rhombohedral MgInAlO₄ (R3m, no. 160) | WC (remark: doubtful: it includes the strain energy of another functional's geometry) | formation enthalpy: -2.5 eV per atom
rhombohedral ScTiGa₂O₆ (R3, no. 146) | SevenNet-l3i5 (machine-learned potential) | formation enthalpy: -2.5 eV per atom
cubic Ba₂ZrNbO₆ (Fm-3m, no. 225) | PBE | formation enthalpy: -3.1 eV per atom
trigonal Ge₂Sc₂Se₅ (P-3m1, no. 164) | WC (remark: doubtful: it includes the strain energy of another functional's geometry) | formation enthalpy: -1.0 eV per atom
orthorhombic tantalum(V) oxide (Ta₂O₅) (Pbam, no. 55) | PBE (remark: doubtful: it includes the strain energy of another functional's geometry) | formation enthalpy: -2.7 eV per atom; vs experimental value: Ta2O5 (phase not stated): formation enthalpy = -2100 kJ/mol, or -3.1 eV/atom (298 K)
tetragonal TiNb₂CN₂ (I4mm, no. 107) | PET-OMat-S (machine-learned potential) | formation enthalpy: -1.1 eV per atom
monoclinic In₄Sb₃Bi (Cm, no. 8) | LAK (remark: doubtful: it includes the strain energy of another functional's geometry) | formation enthalpy: -0.2 eV per atom
AlNbCo6 (P4/mmm) | SevenNet-l3i5 (machine-learned potential) | formation enthalpy: -0.3 eV per atom
tetragonal SrBaHf₂O₆ (P4/mmm, no. 123) | PBEsol (remark: doubtful) | formation enthalpy: -3.5 eV per atom
tetragonal In₄AlAsSb₄ (P4mm, no. 99) | PET-OMAD-S (machine-learned potential) | formation enthalpy: 0.1 eV per atom
SnTiS2Se2, sheet | rSCAN (remark: doubtful: it includes the strain energy of another functional's geometry) | formation enthalpy: -0.9 eV per atom
stannous oxide (SnO), nanosheet | PBEsol (remark: doubtful: it includes the strain energy of another functional's geometry) | formation enthalpy: -1.2 eV per atom
monoclinic HfSiC₂ (Pm, no. 6) | PET-OMat-S (machine-learned potential) | formation enthalpy: -0.2 eV per atom
rhombohedral AgBiSe2 (R-3m) | PBEsol | formation enthalpy: -0.3 eV per atom; vs experimental value: AgBiSe2 (P-3m1): formation enthalpy = -94.1 kJ/mol (298 K, EMF)
tetragonal Mg₂ZrTiO₆ (I4mm, no. 107) | SevenNet-l3i5 (machine-learned potential) | formation enthalpy: -2.7 eV per atom
monoclinic Fe₂RhPtB₄ (Pm, no. 6) | PBEsol | formation enthalpy: -0.3 eV per atom
rhombohedral ScBi₂AlO₆ (R3, no. 146) | PBEsol (remark: doubtful: it includes the strain energy of another functional's geometry) | formation enthalpy: -2.3 eV per atom
monoclinic Sn₂GeSiO₈ (P2/m, no. 10) | PBE (remark: doubtful: it includes the strain energy of another functional's geometry) | formation enthalpy: -1.8 eV per atom
CoSi (Pmmn) | PBEsol | formation enthalpy: -0.5 eV per atom; vs experimental value: CoSi (P213): formation enthalpy = -95 kJ/mol, or -0.49 eV per atom (give or take 0.021, at 298 K, by Knudsen effusion mass spectrometry)
trigonal NiCo₂Si₆ (P-3m1, no. 164) | rev-vdW-DF2 | formation enthalpy: -0.4 eV per atom
RbLiSO4 (P63) | MACE-MPA-0 (machine-learned potential) | formation enthalpy: -2.1 eV per atom
rhombohedral VCoNiSi₃ (R3m, no. 160) | PBEsol | formation enthalpy: -0.5 eV per atom
monoclinic HfNb₂C₃ (C2/m, no. 12), C2/m configuration, 39% heteroatomic pairs | PET-OMAD-S (machine-learned potential) | formation enthalpy: -0.8 eV per atom
ScBAl2N4 (P3m1) | PET-OMAD-S (machine-learned potential) | formation enthalpy: -1.2 eV per atom
rhombohedral YSc₂InN₄ (R-3m, no. 166) | r2SCAN | formation enthalpy: -1.6 eV per atom
trigonal CuFe₅Se₆ (P-3m1, no. 164) | PBEsol | formation enthalpy: -0.1 eV per atom
hexagonal WGe (P-6m2, no. 187) | PET-OMat-S (machine-learned potential) | formation enthalpy: 0.2 eV per atom
Ru2Si (Pnma) | SevenNet-l3i5 (machine-learned potential) | formation enthalpy: -0.4 eV per atom
trigonal HfTi₂Mo₃N₆ (P3m1, no. 156) | r2SCAN | formation enthalpy: -1.0 eV per atom
trigonal TaRu₃N₄ (P-3m1, no. 164) | PBE | formation enthalpy: 0.3 eV per atom
tetragonal Al₂TaNbO₈ (I-4, no. 82) | SevenNet-l3i5 (machine-learned potential) | formation enthalpy: -2.8 eV per atom
Mn3SnN (Pm-3m) | PET-OMat-S (machine-learned potential) | formation enthalpy: -0.2 eV per atom